| compound | space group | system | method | remark | result | experimental value |
|---|---|---|---|---|---|---|
| RhB (rhodium monoboride) | P63/mmc | (10-12) face, slab: large | RPBE | - | RPBE-calculated adsorption energy E_ads for CO -1.156 eV | - |
| intermetallic FeIr3(111) slab | Pm-3m | - | RPBE | - | ΔE_H (RPBE) -0.34 eV; ΔE_O (RPBE) 0.51 eV; difference in energy of adsorption (H minus O) at the GGA-RPBE level -0.85 eV | - |
| GaKGeS4 | P21 | - | DFT-HSE06 | - | computed bandgap 3.67 eV | - |
| ordered Cd0.5Zn0.5Se | P-4m2 | - | DD-RSH-CAM with spin-orbit coupling | - | computed bandgap 2.19 eV | Cd0.5Zn0.5Se (alloy, F-43m): band gap 2.1 eV (experimental value quoted from Adachi's 2009 compilation) |
| calcium zinc oxide (CaZnO2) | Pnma | (212) face | DFT-r2SCAN | - | surface energy γ 1.19 J/m2 | - |
| IrCePH | P4/nmm | - | DFT-r2SCAN | - | density 9.57 g/cm^3; energy relative to competing phases 70 meV atom⁻¹; atomization energy per atom 5.22 eV atom⁻¹; electronic DOS g(EF) 0.20 per eV per atom | - |
| V8N | P42/mnm | - | DFT-r2SCAN | - | shear modulus 67 GPa; Young's modulus 183 GPa | - |
| CuO | P42/mmc | (101) surface | DFT-r2SCAN | - | E_vac − E_VBM 5.37 eV | CuO (C2/c): ionisation energy 5.3 eV |
| radium calcium oxide (RaCa2O3) | P-3m1 | - | DFT-HSE06 | - | computed direct band gap 3.87 eV; computed SOC-corrected band gap 3.65 eV | - |
| perovskite BaZrS3 | Pnma | neutral S vacancy | r2SCAN+rVV10 | - | ΔM_tot per vacancy 0.00 μ_B | - |
| intermetallic Ti8MnCu3(100) slab | P4/mmm | - | DFT-r2SCAN | - | surface energy γ 2.18 J/m2 | - |
| titanium silicide (Ti3Si4) | Cmcm | - | DFT-PBEsol | - | bulk modulus K 145 GPa | - |
| Sr2SnO4 | P42/ncm | - | a search for surface states (r2SCAN) | - | semilocal-DFT surface bandgap 3.34 eV | - |
| Sn16PbCd7Be8P32(111) slab | P-4 | - | DFT-r2SCAN | - | surface energy γ 0.75 J/m2 | - |
| potassium zirconium sulfide (KZrS2) | R-3m | - | DFT-r2SCAN | - | formation enthalpy -1.76 eV atom⁻¹ | - |
| barium gold selenide (BaAu2Se2) | I41/amd | - | DFT-r2SCAN | - | magnetic moment 0.00 μB/atom | - |
| thallium mercury tin telluride (Tl2HgSnTe4) | I-42m | (110) face | r2SCAN+rVV10 | may be polar | surface energy γ 0.53 J/m2 | - |
| bilayer Ruddlesden-Popper Mo2Sr3O7 | - | - | DFT-r2SCAN | - | density 5.79 g/cm^3; energy relative to competing phases 0 meV atom⁻¹; atomization energy per atom 5.75 eV atom⁻¹; electronic DOS g(EF) 0.35 per eV per atom | - |
| La7PdNb24O72 | P1 | - | DFT-r2SCAN | the magnetic order is undecided | largest atom-resolved magnetic moment 0.44 μ_B; saturation magnetization 0.01 T | - |
| zinc nickel oxide (Zn2Ni11O13) | Immm | neutral oxygen monovacancy, O-rich | r2SCAN+U | - | defect formation energy 4.64 eV | - |
| hafnium nitride (Hf6N) | P-31m | strontium dissolved at low concentration | DFT-r2SCAN | - | solution energy of Sr relative to its pure element 3.03 eV; E_sol(Sr) at the solubility limit 3.03 eV; misfit volume of Sr 10.6 Å3 | - |
| Sb2Se2S | Pnma | - | an optimally tuned hybrid (PBE-based) | - | optimally tuned αSR 24.2 %; spread of the Wannier function used for tuning 3.25 Å² | - |
| potassium lithium zinc sulfide (KLiZnS2) | I-4m2 | - | DFT-HSE06 | - | computed bandgap 3.67 eV | - |
| GaBi3Si6O18 | P3 | - | a learned potential, harmonic, on a structure that the potential relaxed and DFT didn't | - | lowest Γ-point optical phonon frequency from a machine-learned potential (negative if imaginary) 59 cm^-1; ML-potential frequency of the top Gamma-point phonon excluding the LO shift 1104 cm^-1; lowest phonon frequency at cell-doubling wavevectors from a machine-learning potential (negative if imaginary) 20 cm^-1; imaginary soft-mode frequency from an ML potential (most negative value, 0 if none) 0 cm^-1; highest phonon frequency from a machine-learned interatomic potential 1138 cm^-1; mean phonon frequency ⟨ω⟩ (MLIP) 473 cm^-1 | - |